Computed values

When triclinic AlPSSe₃ (P1) is calculated with MACE-MPA-0+D3(BJ) (machine-learned potential) (remark: without LO-TO splitting), the highest zone-center phonon is 458 cm⁻¹. When PdTa2O6 (P42/mnm) is calculated with vdW-DF3-opt1, the density of states within about 0.4 eV of the Fermi level is 0.479 states/eV per atom. We ran hybrid DFT (HSE06) on A15 IrTi₃ (Pm3̄n) (+2% uniaxial strain along [001], other dimensions held) and found that its calculated band gap is 0.0 eV. Experimentally, unstrained IrTi3 (Pm-3n) has a band gap of 0 eV (a metal, no gap). We ran PET-OMat-S+D3(BJ) (machine-learned potential) on KNaBeGeCl6 (R3) (-1% biaxial strain in the (0001) plane) (remark: doubtful: it relaxed to a cell whose proportions differ from the given one's by over 8%) and found that its energy relative to the unstrained cell is 0.347 meV/atom and its mean in-plane stress, positive in tension is -0.208 GPa. When monoclinic Mg₂Hg₂S₃Te (Cm) is calculated with SevenNet-l3i5 (machine-learned potential), the formation energy is -0.6 eV per atom. When cubic Ne (Im3̄m) (+1% biaxial strain in the (001) plane) is calculated with HSE06+D3 (remark: doubtful: two programs disagree under rVV10), the hole mass (harmonic mean over directions) is 6.009 m_e. When CdSiO3 (P21/c) (-2% uniaxial strain along [010]) is calculated with HSEsol (remark: doubtful), the hole mass (harmonic mean over directions) is 6.654 m_e. When monoclinic zirconium titanium cobalt germanide (Zr₃TiCo₄Ge₄) (Pm) is calculated with PBEsol+DMFT, the largest lasting moment of a d shell in the paramagnet is 0.220 μB, the largest instantaneous moment of a d shell is 1.618 μB and the mass enhancement of the quasiparticles is 1.301. We ran hybrid DFT (HSE06) on NaICl2 (P63/mmc) and found that its formation energy is -1.1 eV per atom. We ran DFT (PBEsol) on tetragonal sodium tantalum niobium nitride (Na₄TaNb₃N₈) (P4̄) (remark: doubtful) and found that its hole mass (harmonic mean over directions) is 1.493 m_e. When monoclinic Pt-Ni-Ag-Ga compound Pt₂NiAgGa₄ (Pm) is calculated with hybrid DFT (HSE06), the calculated band gap is 0.0 eV. When tetragonal Ca-Li-Ga-Al compound Ca₂LiGa₃Al₄ (P4̄m2) (on the lattice of Ca2CuGa3Al4) is calculated with vdW-DF3-opt1, the density of states within about 0.2 eV of the Fermi level is 0.232 states/eV per atom. We ran DFT (r2SCAN) on cubic calcium zinc oxide (Ca₃ZnO) (Pm3̄m) (-2% biaxial strain in the (110) plane) and found that its density is 3.109 g/cm³, its mean distance to the nearest neighbour is 2.564 Å, its shortest distance from O to its first shell of neighbours is 2.354 Å, its longest distance from O to its first shell of neighbours is 2.392 Å and its strain normal to the (110) plane is 1.178 %. We ran DFT (r2SCAN) on tetragonal dysprosium manganese antimonide (DyMnSb₂) (P4/nmm) and found that its formation energy is -0.7 eV per atom. We ran r2SCAN+D3(BJ) on monoclinic XeC₂O₄F₂ (C2/m) (-1.5% biaxial strain in the (100) plane) and found that its volume is 16 Å³ per atom. We ran DFT (PBEsol) on hexagonal Sc₃As₂Se (P6₃/mmc) and found that its density of states within about 0.4 eV of the Fermi level is 0.310 states/eV per atom.